Relaxed structures from a DFT study of interstitial Co in Pb2ZrTiO6 (R3m)

They can include metastable forms and reference structures, such as a clean host or a free molecule. Learned potentials proposed many of the starting structures, and made any amorphous part.

A periodic cell (CoO36Pb12Ti6Zr6, charge +4, atomic moments summing to 2.9 μB), relaxed in r2SCAN with forces of up to 0.29 eV/Å left:
61
Lattice="5.7339 -6.621 -4.7477 -2.867 8.2762 -4.7477 5.7339 6.621 4.7477" pbc="T T T"
O 4.149 2.476 -7.553
Ti 2.913 1.587 -6.227
O 7.347 5.959 -5.414
O 5.622 -1.656 -5.278
O 2.733 3.315 -5.256
O 1.441 5.836 -5.287
O 4.22 0.846 -5.219
O 4.402 5.787 -5.176
Pb 3.102 -1.78 -5.002
Pb 5.877 3.142 -4.979
Pb 0.167 3.261 -4.907
Pb 5.526 -6.317 -4.633
Zr 5.795 -0.044 -3.9
Zr 2.928 4.92 -3.872
Zr 8.642 4.905 -3.9
O 6.933 4.223 -2.951
O 4.143 -0.785 -2.865
O 5.655 1.759 -2.852
O 1.235 4.219 -2.867
O 1.466 9.093 -2.868
O 7.286 -0.835 -2.791
O 2.735 6.721 -2.831
O 8.421 6.726 -2.835
O 4.135 9.115 -2.793
O 7.208 9.184 -2.826
Pb 3.099 1.605 -2.588
O 4.186 4.032 -2.641
Pb 5.918 6.503 -2.64
Pb 5.586 -3.478 -2.521
Pb 8.796 1.589 -2.489
Pb 0.132 6.496 -2.532
Ti 2.979 -1.67 -1.562
Ti 8.454 -1.669 -1.584
Ti 0.055 3.292 -1.59
Ti 5.792 3.312 -1.593
Ti 2.855 8.194 -1.487
O 2.989 0.011 -0.565
O 1.464 2.561 -0.562
O 7.203 2.568 -0.573
O 5.693 5.007 -0.593
O 1.31 7.494 -0.576
O 4.229 12.51 -0.576
O 8.673 -0.016 -0.489
O 10.097 2.436 -0.511
O 7.112 7.532 -0.531
O 2.675 9.916 -0.542
O 4.395 2.536 -0.4
O 4.15 7.433 -0.426
Pb 3.062 4.744 -0.285
Pb 5.592 -0.163 -0.143
Zr 5.718 6.683 0.692
Zr 2.748 1.604 0.795
Zr 8.476 1.657 0.843
Pb 5.517 2.741 1.816
O 5.699 8.422 1.849
O 2.957 3.379 1.938
O 8.704 3.451 1.868
O 4.384 5.748 2.027
O 4.24 10.698 2.024
O 7.022 5.704 2.104
Co 5.756 5.02 3.094

A periodic cell (CoO78Pb26Ti13Zr13, charge +4, atomic moments summing to 2.9 μB), relaxed in r2SCAN:
131
Lattice="11.4679 -3.3105 4.7477 8.6009 1.6552 -9.4954 2.867 8.2762 9.4954" pbc="T T T"
O 9.926 2.436 -7.558
Ti 8.627 1.618 -6.244
O 10.001 0.842 -5.263
O 12.886 0.804 -5.323
O 15.77 0.827 -5.298
O 7.117 0.875 -5.321
O 8.517 3.314 -5.302
Pb 11.568 3.226 -4.841
Zr 11.476 -0.021 -3.873
Zr 17.208 -0.032 -3.878
Zr 8.677 4.931 -3.898
O 12.984 -0.898 -2.867
O 18.737 -0.83 -2.866
O 5.807 1.774 -2.854
O 11.505 1.768 -2.874
O 17.29 1.765 -2.883
O 7.062 4.198 -2.863
O 12.77 4.198 -2.921
O 15.674 -0.811 -2.818
O 10.099 4.07 -2.827
Pb 8.698 1.555 -2.465
Pb 11.591 6.537 -2.478
Pb 14.375 1.597 -2.439
Ti 14.365 -1.664 -1.525
Ti 5.772 3.276 -1.532
Ti 11.51 3.297 -1.534
Ti 17.24 3.301 -1.51
O 2.878 0.013 -0.56
O 8.611 0.018 -0.561
O 14.272 0.002 -0.564
O 10.044 2.526 -0.552
O 15.801 2.484 -0.571
O 18.669 2.522 -0.562
O 12.947 2.552 -0.594
O 11.438 4.983 -0.572
O 17.223 4.974 -0.557
O 10.077 7.513 -0.571
O 4.362 2.542 -0.466
O 7.182 2.559 -0.492
O 12.9 7.472 -0.523
Pb 5.722 -0.245 -0.158
Pb 8.716 4.751 -0.185
Pb 17.32 -0.075 -0.075
Pb 11.393 9.818 -0.072
Pb 11.56 -0.063 -0.046
Pb 14.325 4.906 -0.044
Zr 2.786 1.583 0.88
Zr 8.686 1.606 0.876
Zr 14.399 1.625 0.855
Zr 11.44 6.59 0.87
Zr 17.198 6.558 0.907
Pb 5.728 2.704 1.779
O 11.575 -1.543 1.875
O 4.416 0.808 1.86
O 7.075 0.843 1.896
O 10.146 0.759 1.916
O 15.846 0.786 1.934
O 12.807 0.887 1.883
O 2.928 3.405 1.873
O 8.598 3.437 1.856
O 14.271 3.424 1.866
O 20.039 3.421 1.861
O 9.812 5.822 1.854
O 12.959 5.783 1.881
O 15.629 5.798 1.912
O 18.743 5.786 1.908
O 11.411 8.371 1.896
O 6.994 5.707 2.071
Pb 11.654 3.135 2.236
Pb 17.382 3.101 2.165
Pb 8.55 -1.788 2.286
Pb 14.315 -1.731 2.313
Pb 14.33 8.115 2.275
Pb 8.667 8.22 2.315
Co 5.726 5.021 3.072
Ti 11.459 -0.038 3.243
Ti 8.73 4.933 3.223
Ti 14.311 4.941 3.236
Ti 20.111 4.932 3.239
Ti 5.736 -0.054 3.28
O 7.075 4.238 4.135
O 4.47 4.297 4.087
O 10.071 -0.833 4.202
O 12.983 -0.751 4.179
O 5.649 1.63 4.194
O 11.468 1.649 4.195
O 17.202 1.684 4.165
O 18.682 4.113 4.194
O 12.832 4.182 4.152
O 8.624 6.631 4.172
O 14.267 6.628 4.184
O 20.073 6.62 4.202
O 9.971 4.131 4.263
O 15.684 4.169 4.251
Pb 14.408 1.412 4.576
Pb 8.7 1.587 4.683
Pb 11.554 6.553 4.7
Pb 17.217 6.666 4.706
Pb 5.779 6.984 4.866
Zr 17.178 3.425 5.417
Zr 5.805 3.291 5.627
Zr 11.518 3.284 5.604
Zr 8.687 8.26 5.624
O 7.294 2.449 6.609
O 9.978 2.473 6.636
O 13.086 2.47 6.616
O 11.487 5.054 6.642
O 17.252 5.093 6.59
O 12.813 7.433 6.648
O 4.413 7.464 6.644
O 5.7 5.07 6.67
O 10.141 7.403 6.667
O 7.099 7.459 6.657
O 15.853 2.449 6.753
Pb 11.331 -0.153 7.004
Pb 8.727 4.888 7.034
Pb 14.377 4.965 7.063
Ti 14.207 1.677 7.915
Ti 5.742 6.556 8.031
Ti 11.493 6.608 8.004
O 14.293 3.298 8.949
O 15.808 5.735 8.929
O 12.943 5.837 8.942
O 12.99 0.797 8.969
O 10.043 5.816 8.951
O 18.592 5.763 8.984
O 7.203 5.862 8.97
Pb 11.441 3.278 9.451
Zr 14.294 4.947 10.364
O 12.793 4.154 11.407
O 8.632 6.719 11.371

A periodic cell (CoO36Pb12Ti6Zr6, charge +5, atomic moments summing to 1.9 μB), relaxed in r2SCAN with forces of up to 0.15 eV/Å left:
61
Lattice="5.7339 -6.621 -4.7477 -2.867 8.2762 -4.7477 5.7339 6.621 4.7477" pbc="T T T"
O 4.04 2.65 -7.563
Pb 2.484 4.311 -7.474
Ti 2.861 1.507 -6.181
O 5.697 -1.622 -5.291
O 2.631 3.326 -5.312
O 1.612 5.937 -5.323
O 4.228 5.854 -5.346
O 4.27 0.933 -5.151
O 7.209 5.859 -5.225
O 4.575 -4.17 -4.977
Pb 5.875 3.292 -4.808
Pb 2.616 8.498 -4.56
Zr 5.755 0.059 -3.993
Zr 2.905 4.902 -3.845
Zr 8.684 4.918 -3.799
O 5.938 1.788 -2.869
O 1.223 4.252 -2.89
O 3.083 -3.281 -2.779
O 0.14 1.732 -2.782
O 7.002 4.273 -2.799
O 2.793 6.721 -2.82
O 8.639 6.73 -2.787
O 7.146 8.983 -2.811
O 1.429 9.099 -2.757
O 4.088 9.145 -2.801
O 7.097 -0.964 -2.671
O 4.282 3.98 -2.733
O 4.468 -0.907 -2.622
Pb 8.633 1.624 -2.552
Pb 0.206 6.505 -2.547
Pb 2.9 1.619 -2.411
Pb 5.845 6.493 -2.445
Pb 2.733 11.431 -2.437
Co 5.804 -1.669 -1.639
Ti 2.768 -1.676 -1.468
Ti 8.754 -1.654 -1.532
Ti 0.052 3.322 -1.48
Ti 5.781 3.295 -1.516
Ti 2.936 8.22 -1.394
O 1.622 2.639 -0.587
O 2.901 -0.024 -0.453
O 8.66 0.007 -0.537
O 4.485 2.332 -0.453
O 7.332 2.64 -0.542
O 5.62 4.941 -0.491
O 1.501 7.382 -0.485
O 7.16 7.369 -0.514
O 4.324 7.501 -0.45
O 2.722 9.903 -0.441
O 4.443 12.327 -0.393
Pb 3.032 4.902 -0.164
Pb 11.348 -0.114 -0.099
Pb 8.685 4.745 -0.144
Pb 5.821 9.795 -0.077
Zr 8.468 1.542 0.822
Zr 2.768 1.7 0.901
Zr 5.807 6.576 0.938
O 3.048 3.456 1.901
O 4.168 5.855 1.937
O 7.341 5.683 1.965
O 4.217 10.534 2.132

A periodic cell (CoO78Pb26Ti13Zr13, charge +5, atomic moments summing to 1.9 μB), relaxed in r2SCAN:
131
Lattice="11.4679 -3.3105 4.7477 8.6009 1.6552 -9.4954 2.867 8.2762 9.4954" pbc="T T T"
O 9.866 2.608 -7.645
Ti 8.533 1.664 -6.272
O 7.249 0.777 -5.273
O 10.176 1.017 -5.338
O 8.538 3.316 -5.318
O 13.182 0.817 -5.013
Pb 11.458 3.114 -4.919
Zr 11.282 -0.128 -3.949
Zr 17.234 0.046 -3.875
Zr 8.639 4.949 -3.872
O 15.489 -0.584 -2.959
O 12.864 -0.97 -2.871
O 11.715 1.675 -2.852
O 5.879 1.766 -2.878
O 17.343 1.814 -2.89
O 10.203 3.982 -2.926
O 7.078 4.17 -2.857
O 18.636 -0.967 -2.828
Pb 13.934 0.981 -2.793
O 13.031 4.061 -2.709
Pb 8.419 1.564 -2.493
Pb 11.44 6.751 -2.462
Co 14.36 3.294 -1.732
Ti 14.29 -1.772 -1.489
Ti 5.738 3.325 -1.506
Ti 17.35 3.341 -1.542
Ti 11.349 3.358 -1.528
O 14.127 0.048 -0.669
O 15.651 2.552 -0.7
O 2.737 0.022 -0.571
O 8.43 0.02 -0.572
O 4.364 2.427 -0.554
O 7.216 2.602 -0.568
O 13.048 2.668 -0.635
O 11.369 4.961 -0.567
O 17.13 4.977 -0.562
O 12.965 7.366 -0.552
O 10.091 7.563 -0.552
O 10.147 2.395 -0.532
O 18.6 2.539 -0.474
Pb 11.43 -0.054 -0.083
Pb 17.249 -0.021 -0.055
Pb 8.517 4.988 -0.074
Pb 5.794 -0.025 -0.046
Pb 14.381 5.335 0.067
Zr 8.626 1.667 0.847
Zr 2.906 1.638 0.875
Zr 14.328 1.655 0.876
Zr 11.409 6.627 0.852
O 15.831 0.732 1.823
O 12.717 0.936 1.832
O 6.986 0.962 1.843
O 5.884 -1.531 1.931
O 11.584 -1.544 1.887
O 10.012 0.677 1.909
O 2.896 3.43 1.873
O 8.664 3.433 1.878
O 14.391 3.428 1.884
O 20.185 3.386 1.902
O 7.219 5.718 1.866
O 18.68 5.66 1.912
O 12.978 5.768 1.86
O 9.886 5.884 1.901
O 15.665 5.853 1.889
O 11.645 8.394 1.887
O 4.283 0.686 1.994
Pb 5.823 3.206 2.184
Pb 8.547 8.187 2.248
Pb 14.16 8.225 2.198
Pb 14.311 -1.665 2.312
Pb 8.628 -1.648 2.293
Pb 11.497 3.272 2.273
Pb 17.267 3.284 2.274
Ti 5.786 0.02 3.245
Ti 11.484 -0.003 3.23
Ti 14.325 4.91 3.241
Ti 8.601 4.965 3.215
Ti 20.051 4.999 3.268
O 7.346 -0.615 4.14
O 5.709 1.712 4.146
O 14.277 6.654 4.136
O 10.118 -0.887 4.212
O 12.971 -0.686 4.16
O 11.339 1.688 4.164
O 17.128 1.677 4.185
O 7.213 4.104 4.175
O 12.916 4.115 4.177
O 18.669 4.087 4.193
O 10.073 4.284 4.187
O 15.808 4.264 4.208
O 19.956 6.646 4.209
O 8.521 6.662 4.161
O 4.257 4.223 4.251
Pb 8.65 1.541 4.581
Pb 11.269 6.519 4.639
Pb 17.157 6.487 4.55
Pb 11.48 -3.29 4.684
Pb 14.318 1.608 4.694
Pb 5.68 6.641 4.701
Zr 5.728 3.426 5.451
Zr 11.438 3.305 5.604
Zr 17.165 3.292 5.632
Zr 8.557 8.271 5.609
O 12.948 2.437 6.604
O 9.839 2.59 6.641
O 5.827 5.08 6.614
O 11.536 5.072 6.632
O 17.364 5.111 6.619
O 4.288 7.286 6.638
O 10.025 7.331 6.617
O 6.987 7.527 6.634
O 7.06 2.332 6.729
O 15.621 2.544 6.665
O 12.684 7.508 6.656
Pb 11.593 -0.104 6.99
Pb 14.194 4.81 7.022
Pb 8.607 4.968 7.066
Ti 14.307 1.639 7.986
Ti 5.735 6.645 7.97
Ti 11.448 6.608 7.993
O 12.871 0.809 8.895
O 14.196 3.325 8.929
O 10.022 5.766 8.923
O 18.687 5.949 8.912
O 15.832 5.686 8.971
O 7.152 5.845 8.972
O 12.913 5.898 8.952
Pb 11.509 3.248 9.464
Zr 8.665 4.986 10.385
Zr 14.301 4.972 10.375
O 12.776 4.15 11.4

A periodic cell (CoO36Pb12Ti6Zr6, charge +7, atomic moments summing to 3.7 μB), relaxed in r2SCAN with forces of up to 0.16 eV/Å left:
61
Lattice="5.7339 -6.621 -4.7477 -2.867 8.2762 -4.7477 5.7339 6.621 4.7477" pbc="T T T"
O 4.319 2.422 -7.493
Ti 2.833 1.577 -6.239
O 1.562 5.933 -5.379
O 4.334 0.701 -5.326
O 4.437 5.515 -5.29
O 7.238 5.889 -5.27
O 5.525 -1.847 -5.083
Pb 2.855 -1.483 -4.951
O 2.796 3.051 -4.958
Pb 5.463 3.357 -4.884
Pb 3.248 8.421 -4.549
Zr 5.875 -0.054 -4.105
Zr 2.793 5.187 -3.977
Zr 8.515 4.903 -3.868
O 0.406 1.784 -2.933
O 3.12 6.808 -2.856
O 1.65 9.101 -2.932
O 3.145 -3.169 -2.841
O 7.139 -1.044 -2.811
O 4.196 -0.625 -2.779
Pb 2.466 2.416 -2.755
O 4.171 3.878 -2.751
O 6.964 4.056 -2.805
O 1.314 4.293 -2.802
O 8.76 6.628 -2.831
O 7.285 8.914 -2.823
O 5.56 1.52 -2.69
Pb -0.236 6.736 -2.694
O 4.377 9.147 -2.748
Pb 5.805 -3.111 -2.555
Pb 8.601 1.543 -2.462
Pb 5.749 6.777 -2.506
Co 4.266 0.748 -1.727
Ti 2.77 -1.802 -1.566
Ti 8.637 -1.687 -1.517
Ti -0.133 3.358 -1.511
Ti 5.822 3.381 -1.48
Ti 2.921 8.301 -1.426
O 3.013 0.062 -0.671
O 4.369 2.174 -0.653
O 10.148 2.169 -0.651
O 1.62 2.601 -0.659
O 7.253 7.21 -0.559
O 2.89 9.958 -0.55
O 7.132 2.434 -0.466
O 1.552 7.388 -0.527
O 4.389 7.556 -0.471
O 8.381 -0.106 -0.418
O 5.547 4.832 -0.399
O 4.45 12.358 -0.402
Pb 5.571 9.927 -0.198
Pb 2.959 4.987 -0.14
Zr 2.829 1.684 0.893
Zr 8.755 1.737 0.894
Zr 5.772 6.556 0.907
O 3.109 3.438 1.84
O 7.246 5.612 1.941
O 4.306 10.527 1.945
O 4.163 5.994 2.041
Pb 5.628 3.216 2.219
Pb 5.684 6.522 4.619

A periodic cell (CoO78Pb26Ti13Zr13, charge +7, atomic moments summing to 3.7 μB), relaxed in r2SCAN:
131
Lattice="11.4679 -3.3105 4.7477 8.6009 1.6552 -9.4954 2.867 8.2762 9.4954" pbc="T T T"
O 9.933 2.511 -7.696
Ti 8.63 1.674 -6.291
O 8.534 3.342 -5.378
O 12.967 0.736 -5.313
O 7.258 0.81 -5.285
O 10.106 0.959 -5.326
Pb 11.385 3.304 -4.838
Zr 11.488 0.011 -3.861
Zr 17.154 0.048 -3.873
Zr 8.539 4.934 -3.923
O 18.673 -0.975 -2.919
O 11.543 1.776 -2.896
O 17.412 1.752 -2.85
O 10.047 4.023 -2.871
O 6.923 4.09 -2.934
O 12.777 4.159 -2.863
O 12.956 -0.945 -2.805
O 15.699 -0.744 -2.709
O 5.608 1.53 -2.685
Pb 14.265 1.883 -2.618
Pb 8.684 1.574 -2.486
Pb 11.239 6.57 -2.518
Co 4.304 0.779 -1.735
Ti 14.308 -1.713 -1.512
Ti 5.843 3.419 -1.532
Ti 11.426 3.364 -1.544
Ti 17.204 3.351 -1.539
O 2.997 0.103 -0.74
O 4.406 2.209 -0.649
O 15.848 2.242 -0.588
O 10.082 2.33 -0.605
O 12.944 2.539 -0.618
O 18.667 2.583 -0.565
O 11.355 4.956 -0.56
O 10.063 7.521 -0.56
O 8.355 -0.014 -0.534
O 7.187 2.599 -0.543
O 17.026 4.925 -0.529
O 13 7.386 -0.499
Pb 17.037 0.105 -0.28
O 14.113 -0.264 -0.218
Pb 11.408 0.04 -0.227
Pb 14.29 5.136 -0.073
Pb 8.614 5.057 -0.05
Pb 6.051 -0.15 0.169
Zr 14.301 1.88 0.774
Zr 17.174 6.591 0.828
Zr 2.87 1.711 0.889
Zr 8.644 1.721 0.865
Zr 11.423 6.678 0.892
O 11.864 -1.535 1.756
O 4.374 0.651 1.811
O 15.626 0.546 1.912
O 10.075 0.609 1.861
O 7.067 0.892 1.902
O 12.774 0.981 1.899
O 3.052 3.43 1.866
O 8.745 3.395 1.911
O 20.22 3.379 1.858
O 14.494 3.47 1.888
O 7.163 5.615 1.899
O 12.893 5.646 1.9
O 18.623 5.594 1.896
O 9.896 5.809 1.891
O 15.613 5.893 1.897
O 11.587 8.389 1.903
Pb 13.93 -0.905 1.988
Pb 8.489 8.438 2.111
Pb 8.576 -1.705 2.287
Pb 5.753 3.352 2.268
Pb 11.446 3.513 2.275
Pb 17.191 3.485 2.255
Pb 14.293 8.326 2.274
Ti 11.337 0.128 3.24
Ti 8.592 4.954 3.241
Ti 20.041 4.979 3.246
Ti 5.713 0.031 3.296
Ti 14.329 5.011 3.255
O 13.075 -0.681 4.052
O 10.157 -0.993 4.151
O 7.214 -0.708 4.218
O 5.622 1.647 4.214
O 17.036 1.618 4.202
O 7.251 3.975 4.193
O 18.71 3.999 4.175
O 12.967 4.053 4.202
O 10.111 4.248 4.189
O 4.382 4.298 4.186
O 15.85 4.283 4.172
O 8.438 6.545 4.24
O 14.211 6.635 4.22
O 19.923 6.588 4.229
O 11.322 1.631 4.258
Pb 5.639 6.63 4.472
Pb 11.373 -3.247 4.664
Pb 8.512 1.739 4.663
Pb 14.269 1.787 4.666
Pb 11.569 6.594 4.67
Pb 17.148 6.635 4.667
Zr 8.737 8.203 5.375
Zr 11.433 3.322 5.638
Zr 17.19 3.306 5.606
Zr 5.692 3.354 5.597
O 7.122 2.243 6.625
O 12.919 2.341 6.631
O 17.407 5.085 6.575
O 4.384 7.244 6.603
O 10.045 7.263 6.599
O 9.839 2.602 6.663
O 15.618 2.642 6.677
O 5.971 5.076 6.657
O 11.625 5.083 6.653
O 12.738 7.601 6.683
O 7.096 7.651 6.721
Pb 11.367 0.011 6.994
Pb 14.321 4.889 7.005
Pb 8.638 5.022 6.997
Ti 5.652 6.476 7.903
Ti 14.284 1.635 7.987
Ti 11.485 6.568 7.976
O 15.856 5.503 8.847
O 10.092 5.704 8.944
O 18.689 5.806 8.902
O 7.227 5.921 8.929
O 12.961 0.742 8.956
O 14.171 3.295 8.954
O 12.973 5.959 8.975
Pb 11.478 3.27 9.434
Zr 14.354 4.895 10.341
O 12.772 4.225 11.408
O 8.832 6.698 11.386

A periodic cell (CoO36Pb12Ti6Zr6, charge +7, atomic moments summing to 3.7 μB), relaxed in r2SCAN with forces of up to 0.16 eV/Å left:
61
Lattice="5.7339 -6.621 -4.7477 -2.867 8.2762 -4.7477 5.7339 6.621 4.7477" pbc="T T T"
O 3.07 0.175 -7.65
O 1.725 2.515 -7.716
O 4.369 2.568 -7.447
Ti 2.871 1.628 -6.165
O 5.8 -1.649 -5.266
O 2.925 3.322 -5.272
O 4.222 5.919 -5.273
O 7.243 5.965 -5.34
O 4.327 0.923 -5.215
O 1.241 5.742 -5.1
Pb 5.578 3.129 -4.965
Pb -2.442 8.484 -4.499
Zr 5.59 -0.065 -3.871
Zr 2.781 4.91 -3.882
Zr 8.568 4.902 -3.842
O 7.278 -0.744 -2.878
O 4.511 4.212 -2.932
O -1.18 4.293 -2.948
O 4.356 9.006 -2.853
O 5.822 1.762 -2.785
O 2.906 6.701 -2.781
O 1.713 9.3 -2.845
Pb 3.308 10.95 -2.763
O 4.149 -0.87 -2.69
Pb 8.365 1.558 -2.709
Pb 5.847 -3.463 -2.558
O 1.588 3.97 -2.566
O 7.291 4.075 -2.581
Pb 5.538 6.472 -2.642
Pb 2.628 1.675 -2.486
Pb -0.101 6.528 -2.524
Ti 8.38 -1.638 -1.615
Ti -0.125 3.285 -1.581
Ti 5.58 3.319 -1.585
Ti 2.985 -1.686 -1.51
Ti 2.796 8.16 -1.509
O 4.07 2.627 -0.671
O 8.454 0.074 -0.632
O 9.803 2.707 -0.639
O 5.689 5.047 -0.6
O 3.058 10.038 -0.612
O 4.036 12.602 -0.641
O 4.226 7.515 -0.477
O 7.2 7.492 -0.511
O 1.422 7.573 -0.478
O 2.657 -0.049 -0.397
O 1.14 2.282 -0.389
Pb 8.334 4.717 -0.314
Pb 2.628 4.913 -0.345
Pb 5.885 -0.088 -0.181
O 6.877 2.586 -0.187
Pb 5.622 9.882 -0.209
Zr 8.746 1.555 0.727
Zr 5.679 6.708 0.66
Zr 3.01 1.756 0.879
O 2.735 3.493 1.893
O 5.711 8.426 1.857
O 8.402 3.337 2.037
O 4.375 5.73 2.088
O 6.928 5.7 2.104
Co 5.613 5.026 3.101

A periodic cell (CoO78Pb26Ti13Zr13, charge +7, atomic moments summing to 3.7 μB), relaxed in r2SCAN:
131
Lattice="11.4679 -3.3105 4.7477 8.6009 1.6552 -9.4954 2.867 8.2762 9.4954" pbc="T T T"
O 10.177 2.284 -7.523
Co 11.42 1.655 -6.466
Ti 8.425 1.69 -6.318
O 10.171 0.88 -5.456
O 12.704 1.045 -5.376
O 7.129 0.963 -5.273
O 8.764 3.314 -5.319
O 15.663 0.699 -5.241
Pb 11.572 3.613 -4.528
Zr 17.202 0.011 -3.863
Zr 8.594 4.919 -3.893
Zr 11.516 -0.04 -3.834
O 13.122 -0.738 -2.888
O 18.882 -0.67 -2.868
O 5.61 1.772 -2.854
O 11.43 1.781 -2.902
O 7.125 4.038 -2.871
O 15.841 -1.062 -2.823
O 17.127 1.745 -2.821
O 12.948 4.038 -2.809
O 10.223 4.232 -2.814
Pb 8.569 1.566 -2.494
Pb 14.326 1.697 -2.455
Pb 11.453 6.636 -2.443
Ti 14.353 -1.637 -1.499
Ti 5.779 3.279 -1.518
Ti 17.223 3.262 -1.507
Ti 11.472 3.299 -1.398
O 8.766 -0.018 -0.564
O 2.95 0.074 -0.606
O 7.196 2.397 -0.623
O 12.908 2.413 -0.551
O 12.749 7.662 -0.615
O 14.51 -0.008 -0.524
O 18.636 2.444 -0.545
O 4.342 2.619 -0.458
O 10.051 2.555 -0.484
O 15.749 2.62 -0.512
O 11.644 4.95 -0.476
O 9.991 7.348 -0.527
Pb 5.615 -0.232 -0.353
Pb 14.346 4.807 -0.193
Pb 11.432 0.009 -0.059
Pb 8.588 4.872 -0.074
Pb 17.136 -0.019 -0.046
Zr 2.858 1.786 0.643
Zr 8.536 1.6 0.856
Zr 14.328 1.621 0.909
Zr 11.434 6.661 0.881
O 13.221 6.091 1.806
O 11.308 -1.578 1.886
O 7.019 0.653 1.878
O 12.849 0.667 1.877
O 10.143 0.889 1.898
O 15.916 0.929 1.948
O 2.703 3.407 1.883
O 8.494 3.379 1.864
O 19.96 3.39 1.901
O 14.15 3.45 1.893
O 15.864 5.586 1.883
O 7.385 5.869 1.895
O 18.911 5.884 1.892
O 11.307 8.449 1.875
O 10.1 5.624 1.973
Pb 14.82 7.532 1.994
Pb 14.269 -1.734 2.119
O 4.123 0.746 2.071
Pb 17.318 3.138 2.248
Pb 11.326 3.23 2.224
Pb 8.762 -1.739 2.28
Pb 5.773 3.346 2.306
Pb 8.484 8.226 2.271
Ti 5.889 0.023 3.236
Ti 11.436 0.029 3.235
Ti 20.081 4.919 3.245
Ti 8.636 4.971 3.245
Ti 14.37 4.797 3.254
O 7.09 4.223 4.149
O 14.6 6.69 4.066
O 12.805 -0.896 4.193
O 9.961 -0.698 4.189
O 5.799 1.603 4.223
O 11.578 1.675 4.186
O 17.41 1.656 4.188
O 4.202 3.953 4.237
O 9.954 4.011 4.216
O 18.597 4.282 4.213
O 12.839 4.354 4.198
O 20.287 6.618 4.19
O 15.666 3.977 4.261
O 8.745 6.572 4.27
Pb 11.442 6.55 4.644
Pb 5.691 6.65 4.615
Pb 8.695 1.667 4.694
Pb 14.391 1.668 4.677
Pb 17.294 6.523 4.673
Zr 11.518 3.295 5.605
Zr 17.247 3.271 5.624
Zr 5.841 3.366 5.649
Zr 8.59 8.244 5.647
O 10.047 2.358 6.625
O 7.35 2.529 6.649
O 13.113 2.596 6.644
O 11.246 5.098 6.586
O 12.901 7.291 6.592
O 4.553 7.594 6.562
O 15.841 2.224 6.661
O 17.097 5.023 6.659
O 5.683 5.101 6.693
O 10.232 7.617 6.658
Pb 8.768 4.873 6.893
O 7.306 7.289 6.877
Pb 11.462 0.014 7.024
Pb 14.416 4.923 7.022
Ti 14.348 1.625 7.951
Ti 5.675 6.636 7.983
Ti 11.504 6.631 7.964
O 8.749 3.343 8.883
O 14.55 3.304 8.901
O 12.827 5.667 8.908
O 15.728 5.93 8.923
O 9.893 5.998 8.902
O 12.884 0.967 8.975
O 18.544 5.642 9.003
O 6.901 5.824 9.309
Pb 11.612 3.15 9.391
Zr 8.815 4.825 10.281
Zr 14.335 4.96 10.318
O 12.989 3.934 11.408
O 8.316 6.609 11.49
Pb 14.239 4.871 14.03

A periodic cell (CoO36Pb12Ti6Zr6, charge -1), relaxed in r2SCAN with forces of up to 0.21 eV/Å left:
61
Lattice="5.7339 -6.621 -4.7477 -2.867 8.2762 -4.7477 5.7339 6.621 4.7477" pbc="T T T"
O 4.166 2.466 -7.542
Ti 2.851 1.655 -6.286
O 5.477 -1.57 -5.432
O 4.32 5.686 -5.337
O 7.163 5.758 -5.257
O 4.253 0.853 -5.238
O 2.755 3.216 -5.214
O 1.4 5.698 -5.237
Pb 3.076 -1.667 -4.955
Pb 5.803 3.335 -4.886
Pb 0.07 3.487 -4.936
Pb 8.258 8.058 -4.839
Zr 5.778 -0.06 -3.926
Zr 8.653 4.879 -3.9
Zr 2.863 5.013 -3.918
O 1.476 9.104 -2.964
O 4.24 -0.953 -2.887
O 7.222 -1.024 -2.894
O 5.746 1.7 -2.883
Pb 3.191 1.882 -2.907
O 4.432 4.107 -2.905
O 2.866 6.727 -2.884
O 4.175 9.039 -2.858
O 1.423 4.022 -2.774
O 7.127 4.009 -2.847
O 8.718 6.589 -2.79
O 7.144 8.918 -2.802
Pb 5.667 -3.298 -2.562
Pb 8.673 1.689 -2.456
Pb -0.076 6.625 -2.474
Pb 5.744 6.639 -2.444
Co 1.481 0.498 -1.709
Ti 2.787 -1.72 -1.596
Ti 8.556 -1.727 -1.567
Ti 0.132 3.146 -1.501
Ti 5.762 3.308 -1.524
Ti 2.866 8.227 -1.525
O 8.597 -0.069 -0.568
O 4.27 2.482 -0.617
O 5.68 4.922 -0.576
O 7.18 7.333 -0.558
O 1.412 7.401 -0.601
O 2.722 9.877 -0.588
O 2.855 -0.112 -0.505
O 7.139 2.419 -0.548
O 10.033 2.422 -0.536
O 4.294 7.479 -0.547
O 4.389 12.224 -0.505
Pb 5.579 0.075 -0.068
Pb 2.901 4.886 -0.1
O 1.315 3.097 -0.001
Zr 2.65 1.611 0.663
Zr 5.752 6.548 0.826
Zr 8.549 1.628 0.856
O 4.375 10.469 1.829
O 8.742 3.293 1.927
O 3.082 3.353 1.909
O 7.2 5.542 1.881
O 4.206 5.768 1.904
O 5.881 8.2 2.098
Pb 5.456 3.111 2.185
